Calculated properties

Formula & Space group & System & experimental value & Method & Remark & Result \\
\hline
ordered SrCaMg$_{0.5}$Cd$_{0.5}$P$_{2}$ & Cm & +2% uniaxial strain along [100] & - & evGW0@PBEsol & - & calculated band gap 2.02 eV \\
C$_{2}$N$_{2}$Te & Cmce & - & - & GGA-PBEsol & - & calculated smallest direct gap 3.061 eV \\
LuNbO$_{4}$ & I4$_{1}$/amd & - & - & vdW-DF-C09 & - & calculated band gap 4.02 eV \\
CrCu$_{5}$P & P4/mmm & - & - & MACE-MPA-0 (machine-learned potential) & not the ground state & energy of formation 0.15 eV/atom \\
K$_{2}$LiAgBr$_{2}$Cl$_{2}$ & Pmm2 & - & - & GGA-PBEsol & without LO-TO splitting & top optical phonon 286 cm-1 \\
CaCu$_{2}$In & R-3m & - & - & WC & - & density of states within about 0.2 eV of the Fermi level 0.422 states/eV per atom; mean Fermi velocity 7.532 10⁵ m/s \\
ordered Hf$_{0.5}$Zr$_{0.5}$Ga & C2 & -1.5% biaxial strain in the (100) plane & - & GGA-PBEsol & - & calculated band gap 0.00 eV \\
YO & Fm-3m & - & - & v2-sregTM & - & density of states within about 0.2 eV of the Fermi level 0.405 states/eV per atom; mean Fermi velocity 8.439 10⁵ m/s \\
Mo$_{3}$Se$_{2}$S$_{2}$ & C2/m & on the lattice of Bi3Se2S2 & - & GGA-PBEsol & - & density of states within about 0.2 eV of the Fermi level 0.494 states/eV per atom; spin polarisation near the Fermi level 59.47 %; largest spin moment on one atom 3.421 μB \\
AgGe & P6/mmm & - & - & r²SCAN & - & energy of formation 0.45 eV/atom \\
CsRbMgI₄ & Cmcm, #63 & - & - & r²SCAN & - & energy relative to the I4mm order 0.450 meV/atom \\
Sn$_{6}$NO & R-3 & - & - & vdW-DF-cx & doubtful: it includes the strain energy of another functional's geometry & energy of formation -0.04 eV/atom \\
Li2NiBr5 & Cm & -0.8% biaxial strain in the (010) plane & - & GGA-PBEsol & - & largest spin moment on one atom 0.265 μB; energy relative to the unstrained cell 0.239 meV/atom; mean in-plane stress, positive in tension -0.171 GPa \\
FeCoPd4Pt10 & C2/m & - & - & GGA-PBEsol & - & density 17.47 g/cm³; mean distance to the nearest neighbour 2.653 Å; lattice constant a 6.013 Å; lattice constant b 16.33 Å; lattice constant c 5.400 Å; β of the conventional cell 116.7 ° \\
SrAg$_{2}$S$_{2}$ & I4/mmm & - & - & PBEsol+D3 & without LO-TO splitting & top optical phonon 278 cm-1 \\
Ca$_{3}$Sc$_{2}$O$_{6}$ & I4/mmm & - & - & WC & - & energy of formation -3.31 eV/atom \\
Pb$_{2}$ZnF$_{6}$ & I4/mmm & on the lattice of Ba2ZnF6 & - & GGA-PBEsol & - & onset of strong absorption (10 per μm) 4.740 eV; reflectance at 589 nm 10.45 %; refractive index at 589 nm 1.955; extinction coefficient at 589 nm 0.000; refractive index at 193 nm 2.076; extinction coefficient at 193 nm 0.834 \\
YSc$_{2}$Se$_{3}$ & P-3m1 & - & - & GGA-PBEsol & - & energy of formation -1.72 eV/atom \\
Ag$_{7}$Co$_{2}$Sn$_{2}$Sb & P-3m1 & at 12 GPa & - & GGA-PBEsol & - & density of states within about 0.4 eV of the Fermi level 0.626 states/eV per atom; spin polarisation near the Fermi level -15.33 %; largest spin moment on one atom 0.260 μB \\
SiSe2 & C2/m & - & - & SOGGA & - & bulk modulus 62 GPa \\
BaCu$_{2}$P$_{2}$ & I4/mmm & +3.6% biaxial strain in the (100) plane & - & PET-OMat-S (machine-learned potential) & - & volume 20.3 Å³/atom \\
BaSrGa4 & P2/m & - & - & SevenNet-0 (machine-learned potential) & without LO-TO splitting & top optical phonon 168 cm-1 \\
CuSiF$_{6}$ & P-31c & - & - & r²SCAN & - & lattice constant a 4.701 Å; lattice constant c 8.762 Å; density 4.073 g/cm³; mean distance to the nearest neighbour 1.737 Å \\
Sc$_{6}$TeO$_{12}$ & R-3 & at 4 GPa & - & LDA & - & calculated band gap 3.81 eV \\
GaAl4As2Sb3 & I-4m2 & -1% biaxial strain in the (001) plane & - & PET-OMat-S+D3(BJ) (machine-learned potential) & - & volume 26.3 Å³/atom \\
TiTaIrNi$_{5}$ & Pmm2 & - & - & PET-OMat-S (machine-learned potential) & - & bulk modulus 215 GPa \\
ZrMoWO8 & Cm & at 12 GPa & - & revTPSS & - & volume 11.9 Å³/atom \\
ZnSe & P6$_{3}$mc & - & ZnSe (F-43m): volume = 22.55 Å³/atom (diffraction) & GGA-PBEsol & - & volume 22.4 Å³/atom \\
RbKZnTe & F-43m & - & - & r²SCAN & - & shear modulus (Hill average) 8.69 GPa; Young's modulus (Hill average) 21.89 GPa; elastic constant C11 23.15 GPa; elastic constant C12 11.26 GPa; elastic constant C44 11.20 GPa \\
GaAl4N2P3 & R3m & - & - & r²SCAN & - & energy of formation -0.65 eV/atom \\
LaYIr2Zn & Pmmn & - & - & r²SCAN & - & longest distance from Ir to its first shell of neighbours 3.096 Å \\
β-Pt$_{2}$Si & - & +4.5% shear strain between [1-100] and [0001] & - & r²SCAN & - & density of states within about 0.2 eV of the Fermi level 0.199 states/eV per atom; energy relative to the unstrained cell 8.746 meV/atom; shear stress 4.218 GPa \\